## Hf3N5Nb2 [R-3m], at 3 GPa
WC results
calculated band gap: 0.00 eV

## LaNaO12Pb2Ti4 [P-42m]
PBE0 results
calculated band gap: 3.66 eV

## AlB2-type NbB2 [P6/mmm], +2% uniaxial strain along [0001], other dimensions held
r2SCAN results
calculated band gap: 0.00 eV
lab value: unstrained NbB2 (P6/mmm): band gap = 0 eV (a metal, no gap)

## AgAuSn2 [P3m1], on the lattice of AuCuSn2
r2SCAN results
calculated band gap: 0.00 eV

## BaCOSn [P3m1], at 4 GPa
LDA results
calculated band gap: 0.25 eV

## FRb [Fm-3m], +2% uniaxial strain along [110]
HSE06 results
calculated band gap: 8.02 eV
lab value: unstrained FRb (rock salt, Fm-3m): band gap = 10.3 eV (mostly low-temperature values)

## Co2NiSi6 [C2/m], C2/m order
PBE results
calculated band gap: 0.00 eV

## MgO6SrTi2 [I4mm]
PBEsol0 results
calculated band gap: 4.96 eV

## HfSSe [P3m1]
HSE06 results
calculated band gap: 1.23 eV

## SSe6TeW4 [Cm]
optB88-vdW results
calculated band gap: 0.85 eV

## CNbOW [Pmma], on the lattice of NbWCN
SCAN results
calculated band gap: 0.00 eV

## Hf3N8Si3 [Imm2], at 4 GPa
HSE06@PBE results
calculated band gap: 2.74 eV